HSE06 hybrid DFT run on Na2Bi4O7 (C2/c) finished: calculated least direct gap = 3.79 eV, calculated band gap with spin-orbit coupling = 3.79 eV
Meep, on r²SCAN run on GaLi2Pd (F-43m) finished: wire-grid extinction ratio at 193 nm = 9.0 dB, wire-grid transmittance at 193 nm = 22 %
r²SCAN+U run on Ag2CuTiO4 (P2/m) finished: density = 6.47 g/cm³, energy above competing phases = -1 meV/atom
r2SCAN meta-GGA run on 2H-tantalum diselenide (P63/mmc), wavelength: 775, thickness: 10 finished: contrast of the reflectance between polarisations at 775 nm = 5 points
r2SCAN meta-GGA run on O5Ra2Y2 (Pbam) finished: bulk modulus = 87 GPa
full matrix elements in PBEsol, on HSE06's bands run on MgS2Zn (P-4m2) finished: electron mobility from full matrix elements = 300 cm²/(V s)
r2SCAN meta-GGA run on Mg2VO3 (P-3m1) (remark: without LO-TO splitting) finished: highest zone-center phonon frequency = 654 cm-1
r²SCAN+rVV10, for the best-conducting or the mean polarisation run on KBa4O5 (Immm) finished: energy of the lowest plasmon for the best-conducting or the mean polarisation = 2.05 eV
r²SCAN, for the best-conducting or the mean polarisation run on Cu10LaY (Pmmm) (remark: above a zero of ε1 at 3.95 eV that is too damped to count) finished: energy of the lowest plasmon for the best-conducting or the mean polarisation = 9.62 eV
PBE0 run on Rb2TeO3 (rubidium tellurite) (C2/m) finished: net magnetic moment = 0.00 μB/atom
an independent-particle absorption spectrum (r²SCAN, shifted to HSE06's gap) run on Sr(N3)2 (strontium azide) (Fddd) finished: calculated height of the onset of absorption above the band gap = 0.38 eV, birefringence at 589 nm = 0.661, refractive index at 589 nm = 1.89
r2SCAN meta-GGA run on As2O6Sr (P-31m) finished: lattice thermal conductivity along a at 300 K by the Boltzmann equation in r2SCAN = 16.30 W/(m K), lattice thermal conductivity along b at 300 K by the Boltzmann equation in r2SCAN = 16.30 W/(m K), lattice thermal conductivity along c at 300 K by the Boltzmann equation in r2SCAN = 6.77 W/(m K), free path beyond which half of the heat is carried at 300 K by the Boltzmann equation in r2SCAN = 29.3 nm, mean lattice thermal conductivity with one isotope of each element at 300 K by the Boltzmann equation in r2SCAN = 13.18 W/(m K), share of the heat-carrying phonons' scattering that is by four-phonon collisions at 300 K by the Boltzmann equation in r2SCAN = 4.6 %
r2SCAN meta-GGA run on LiNb2O5 (P-1) finished: bulk modulus = 115 GPa
DFT (PBEsol) run on La3Sb2Te (Immm) finished: bulk modulus = 59 GPa
r²SCANh run on zinc-blende magnesium sulfide finished: volume = 22.6 Å³/atom; vs experiment: MgS (Fm-3m): volume = 17.61 Å³/atom (diffraction)
r²SCANh run on ZrOS (zirconium oxysulfide) (P213) finished: calculated least direct gap = 4.20 eV, calculated band gap with spin-orbit coupling = 3.46 eV, density = 4.96 g/cm³, energy above competing phases = -30 meV/atom; vs experiment: density = 4.87 g/cm³ (cubic)